Calculated properties

According to r²SCAN, AuTi2Mg (P4/mmm, No. 123) (remark: the magnetic order is undecided) has a max. atomic moment of 1.23 μ_B, a magnetisation μ_0M of 0.19 T, an absolute spin polarisation at the Fermi level of 16 % and an E(lowest non-FM order) − E(FM) of -3 meV per magnetic atom.

According to r²SCAN, Ir2Ag2O5 (R-3m, No. 166) has a max. atomic moment of 0.42 μ_B, a magnetisation μ_0M of 0.18 T, an absolute spin polarisation at the Fermi level of 54 % and an E(lowest non-FM order) − E(FM) of 5 meV per magnetic atom.

According to r²SCAN, cubic perovskite CuLaO3 has a max. atomic moment of 0.67 μ_B, a magnetisation μ_0M of 0.00 T and an E(lowest non-FM order) − E(FM) of -52 meV per magnetic atom.

At the r2SCAN+U level, KBaLaTi2ReO9 (Cm) (remark: the magnetic order is undecided) shows a max. atomic moment of 0.93 μ_B and a magnetisation μ_0M of 0.00 T.

According to r2SCAN+rVV10, ZrNbMoS5 (P3) (remark: the magnetic order is undecided) has a max. atomic moment of 0.32 μ_B, a magnetisation μ_0M of 0.00 T, an absolute spin polarisation at the Fermi level of 0.00 % and an E(lowest non-FM order) − E(FM) of -3 meV per magnetic atom.

At the r2SCAN+rVV10 level, V3AsSe3 (Cm, No. 8) shows a max. atomic moment of 1.76 μ_B, a magnetisation μ_0M of 0.00 T and an absolute spin polarisation at the Fermi level of 0.00 %.

Experiment gives LaMnSi2 (Cmcm) an ordered moment of 2.07 μB (for Mn, 2 K, neutron powder diffraction) and a net moment of 0.45 μB/atom (extrapolated to infinite field, at 4.2 K, by magnetic measurements, on a polycrystal). According to r²SCAN, LaMnSi2 (Cmcm) has a max. atomic moment of 3.50 μ_B, a magnetisation μ_0M of 0.00 T, an absolute spin polarisation at the Fermi level of 0.00 % and an E(lowest non-FM order) − E(FM) of -81 meV per magnetic atom.

At the r²SCAN level, TiNi2S4 (Imma, No. 74) shows a max. atomic moment of 1.06 μ_B, a magnetisation μ_0M of 0.00 T and an absolute spin polarisation at the Fermi level of 81 %.

At the r²SCAN level, RuLiO3 (R3c, No. 161) shows a max. atomic moment of 1.27 μ_B, a magnetisation μ_0M of 0.00 T and an E(lowest non-FM order) − E(FM) of -219 meV per magnetic atom.

According to r2SCAN+rVV10, Nb2AlScTe6 (P3m1, No. 156) has a max. atomic moment of 0.36 μ_B, a magnetisation μ_0M of 0.01 T, an absolute spin polarisation at the Fermi level of 69 % and an E(lowest non-FM order) − E(FM) of 32 meV per magnetic atom.

At the r²SCAN level, SrMn2ScAsO3 (I4mm) shows a max. atomic moment of 3.94 μ_B, a magnetisation μ_0M of 0.00 T and an E(lowest non-FM order) − E(FM) of -161 meV per magnetic atom.

At the r²SCAN level, CoMnP2 (Pmn21, No. 31) shows a max. atomic moment of 1.67 μ_B, a magnetisation μ_0M of 0.00 T, an absolute spin polarisation at the Fermi level of 0.00 % and an E(lowest non-FM order) − E(FM) of -24 meV per magnetic atom.

At the r²SCAN level, Mo3HfO6 (R-3, No. 148) shows a max. atomic moment of 0.61 μ_B, a magnetisation μ_0M of 0.00 T and an E(lowest non-FM order) − E(FM) of -46.4 meV per magnetic atom.

At the r²SCAN level, Al7CuRu16Cr8 (Fm-3m, No. 225) (remark: the magnetic order is undecided) shows a max. atomic moment of 1.98 μ_B, a magnetisation μ_0M of 0.01 T, an absolute spin polarisation at the Fermi level of 16 % and an E(lowest non-FM order) − E(FM) of -13 meV per magnetic atom.

According to r2SCAN+rVV10, RuAuF7 (P212121, No. 19) has a max. atomic moment of 1.52 μ_B, a magnetisation μ_0M of 0.00 T and an E(lowest non-FM order) − E(FM) of -30 meV per magnetic atom.

According to r²SCAN, MoGd2O5 (C2/m, No. 12) (remark: the magnetic order is undecided) has a max. atomic moment of 6.87 μ_B, a magnetisation μ_0M of 0.00 T and an E(lowest non-FM order) − E(FM) of -4 meV per magnetic atom.

According to r2SCAN+U, CoYSr2O5 (Pnma, No. 62) has a max. atomic moment of 2.73 μ_B, a magnetisation μ_0M of 0.00 T and an E(lowest non-FM order) − E(FM) of -89 meV per magnetic atom.

According to r²SCAN, Sc5Si3 (I4/mcm, No. 140) has a max. atomic moment of 0.13 μ_B, a magnetisation μ_0M of 0.08 T, an absolute spin polarisation at the Fermi level of 60 % and an E(lowest non-FM order) − E(FM) of 6.4 meV per magnetic atom.

According to r2SCAN+rVV10, CoGaNbS4 (Pm) has a max. atomic moment of 2.08 μ_B, a magnetisation μ_0M of 0.00 T, an absolute spin polarisation at the Fermi level of 0.00 % and an E(lowest non-FM order) − E(FM) of -55 meV per magnetic atom.

At the r²SCAN level, Ni16O31F (P3m1, No. 156) (remark: the magnetic order is undecided) shows a max. atomic moment of 0.34 μ_B, a magnetisation μ_0M of 0.02 T and an E(lowest non-FM order) − E(FM) of 0.0 meV per magnetic atom.

According to r²SCAN, AlCo3U2 (R-3m, No. 166) has a max. atomic moment of 1.09 μ_B, a magnetisation μ_0M of 0.40 T, an absolute spin polarisation at the Fermi level of 46 % and an E(lowest non-FM order) − E(FM) of 11 meV per magnetic atom.

According to r²SCAN, SrMn4Al2Ge4 (I4/mmm) has a max. atomic moment of 3.50 μ_B, a magnetisation μ_0M of 0.00 T, an absolute spin polarisation at the Fermi level of 0.00 % and an E(lowest non-FM order) − E(FM) of -87 meV per magnetic atom.

According to r2SCAN+U, FeNi2SbO6 (R3, No. 146) has a max. atomic moment of 3.95 μ_B, a magnetisation μ_0M of 0.55 T and an E(lowest non-FM order) − E(FM) of -41 meV per magnetic atom.

At the r²SCAN level, CoTh2C2 (I4/mmm, No. 139) shows a max. atomic moment of 1.46 μ_B, a magnetisation μ_0M of 0.00 T, an absolute spin polarisation at the Fermi level of 0.00 % and an E(lowest non-FM order) − E(FM) of -27 meV per magnetic atom.